First-principles data

| Formula | Space group | System | Method | Formation energy [eV/atom] | observed |
|---|---|---|---|---|---|
| CaS2Se2Y2 | P2/m | - | DFT (r2SCAN) | -2.31 | - |
| orthorhombic CaHfO3 | - | - | DFT (r2SCAN) | -3.65 | formation enthalpy = -3.687 eV/atom (298 K) |
| Sc3Se4 | Cmmm | - | DFT (r2SCAN) | -1.96 | - |
| NaMn16O32 | Pm | - | r2SCAN+U | -1.86 | - |
| CuLi2O8W2 | P-1 | - | r2SCAN+U | -2.09 | - |
| Tc2Co3Al | Cmmm | - | DFT (r2SCAN) | -0.10 | - |
| HgMoO4 | I4_1/a | - | DFT (r2SCAN) | -1.54 | - |
| Sr2GaSn3 | P63/mmc | - | DFT (r2SCAN) | -0.56 | - |
| delafossite CuInO2 | R-3m | - | DFT (r2SCAN) | -1.33 | - |
| MnNa2O3 | C2/m | - | r2SCAN+U | -1.94 | - |
| B2Co3Y | P6/mmm | spin-unpolarized | DFT (r2SCAN) | -0.39 | - |
| Zn2OS | I-42d | - | DFT (r2SCAN) | -1.24 | - |
| LaRu5 | P6/mmm | - | DFT (r2SCAN) | 0.17 | - |
| Al4Fe3Mn2 | I4/mmm | spin-unpolarized | DFT (r2SCAN) | -0.05 | - |
| chalcopyrite CuGaS2 | I-42d | - | r2SCAN+rVV10 | -0.71 | - |
| InO4Ru | P2_1/c | - | DFT (r2SCAN) | -1.37 | - |
| Co3Ge2Mn | P-3m1 | - | DFT (r2SCAN) | -0.19 | - |
| Al3Co2 | I4/mmm | - | DFT (r2SCAN) | -0.46 | - |
| AlH6LiRb2 | P-3m1 | - | DFT (r2SCAN) | -0.36 | - |
| Ga5HfMn2 | I4/mmm | spin-unpolarized | DFT (r2SCAN) | -0.02 | - |
| H2Na2Ni3O10P2 | C2/m | - | r2SCAN+U | -1.94 | - |
| Mg2O6SbSc | R3 | - | DFT (r2SCAN) | -2.75 | - |
| MnPt6Sc | P4/mmm | - | DFT (r2SCAN) | -0.81 | - |
| Ba4Mo3O10 | I4/mmm | - | r2SCAN+U | -2.68 | - |
| Fe3Zr | P6_3/mmc | - | DFT (r2SCAN) | -0.13 | - |
| NaCl-type HNa | - | - | DFT (r2SCAN) | -0.29 | formation enthalpy = -56.3 kJ/mol (at 298 K, from a table of selected values) |
| CMo6Ni6 | Fd-3m | - | DFT (r2SCAN) | -0.08 | - |
| Bi3S6Sb | P2_1/m | - | hybrid DFT (HSE06) | -0.31 | - |
| HgMg2Te3 | Cc | - | r2SCAN+rVV10 | -0.73 | - |
| As4Se4 | P21/c | - | HSE06+D3 | -0.08 | formation enthalpy = -154 kJ/mol (monoclinic, 298.15 K) |
| CaGeTe2 | R-3m | - | DFT (r2SCAN) | -0.89 | - |
| ullmannite-type PdSSb | P2_13 | - | DFT (r2SCAN) | -0.45 | - |